Calculated properties

Task: estimate the DFT-PBEsol result for ordered CdS0.5Te0.25Se0.25 (I-4m2, tetragonal).
Answer: calculated band gap 0.00 eV

Experiment gives unstrained Mo3Ir (Pm-3n) a band gap of 0 eV (a metal, no gap).
Task: estimate the DFT-HSE06 result for Mo3Ir (Pm-3n) (-1% uniaxial strain along [111]).
Answer: calculated band gap 0.00 eV

Task: estimate the B3LYP result for calcite-type ScBO3 (R-3c).
Answer: calculated band gap 6.57 eV

Q: What does DFT-HSE06 give for Ta5Pd2 (I4/mmm, tetragonal) (+1.6% biaxial strain in the (001) plane)?
A: The calculated band gap is 0.00 eV.

Task: estimate the HSE12s result for AuPt3 (Pmmm, orthorhombic) (on the lattice of RhPt3).
Answer: calculated band gap 0.00 eV

Experiment gives unstrained RuO2 (rutile, P42/mnm) a band gap of 0 eV (metallic, no gap).
Q: What does HISS give for rutile-type ruthenia (-2.25% biaxial strain in the (001) plane)?
A: The calculated band gap is 0.00 eV.

Task: estimate the DFT-r2SCAN result for Y2ZrN3 (P-3m1) (at 8 GPa).
Answer: calculated band gap 0.00 eV

Task: estimate the DFT-HSE06 result for RbScC2S5O (P1).
Answer: calculated band gap 2.16 eV

Q: What does DFT-HSE06 give for NaLuBi2O6 (R3, rhombohedral)?
A: The calculated band gap is 1.74 eV.

Q: What does DD-RSH-CAM give for Cs5CuAs2 (R-3m, rhombohedral)?
A: The calculated band gap is 1.75 eV.

When unstrained Cu3AsS4 (I-42m) is measured, the band gap is 1.2 eV.
Task: estimate the DFT-HSE06 result for luzonite Cu3AsS4 (+3% uniaxial strain along [100], other dimensions held) (remark: doubtful).
Answer: calculated band gap 1.14 eV

Task: estimate the HSEsol result for LaZn2P2 (I4/mmm, tetragonal).
Answer: calculated band gap 0.00 eV

Q: What does TM give for VRuPtPd (Pmmm, orthorhombic)?
A: The calculated band gap is 0.00 eV.

Q: What does HSEsol give for WOCl4 (I4) (+1% biaxial strain in the (001) plane)?
A: The calculated band gap is 2.86 eV.

As measured, MgGeN2 (Pna21) has a band gap of 4.28 eV (film, optical transmittance).
Task: estimate the DFT-HSE06 result for magnesium germanium nitride (P3m1, trigonal) (-1% uniaxial strain along [0001]).
Answer: calculated band gap 1.48 eV

Task: estimate the DFT-HSE06 result for WAu5 (Cmmm) (on the lattice of WIr5).
Answer: calculated band gap 0.00 eV

When NiO (R-3m) is measured, the band gap is 3.5 eV (4 K, optical reflectivity).
Task: estimate the DFT-HSE06 result for nickelous oxide (R-3m, rhombohedral).
Answer: calculated band gap 4.52 eV

Q: What does LDA (VWN) give for AgBiSTe (R3m)?
A: The calculated band gap is 0.34 eV.

Q: What does HISS+SOC give for ordered In0.5Ga0.25Al0.25As (Amm2, orthorhombic)?
A: The calculated band gap is 1.17 eV.

Q: What does GLLB-SC give for K2PbSe2O8 (R-3m, rhombohedral) (-0.8% biaxial strain in the (11-20) plane)?
A: The calculated band gap is 6.12 eV.

Q: What does GAM give for Cd3Sn3BiAs2Sb3 (Cm, monoclinic)?
A: The calculated band gap is 0.00 eV.

Task: estimate the sX-LDA result for PbCd2SSe2 (P3m1, trigonal).
Answer: calculated band gap 0.71 eV

Q: What does DFT-HSE06 give for Al2SSe2 (Imm2, orthorhombic)?
A: The calculated band gap is 3.30 eV.

Q: What does DD-r²SCANH give for ordered Cd0.25Hg0.75HBr (P1, triclinic)?
A: The calculated band gap is 3.78 eV.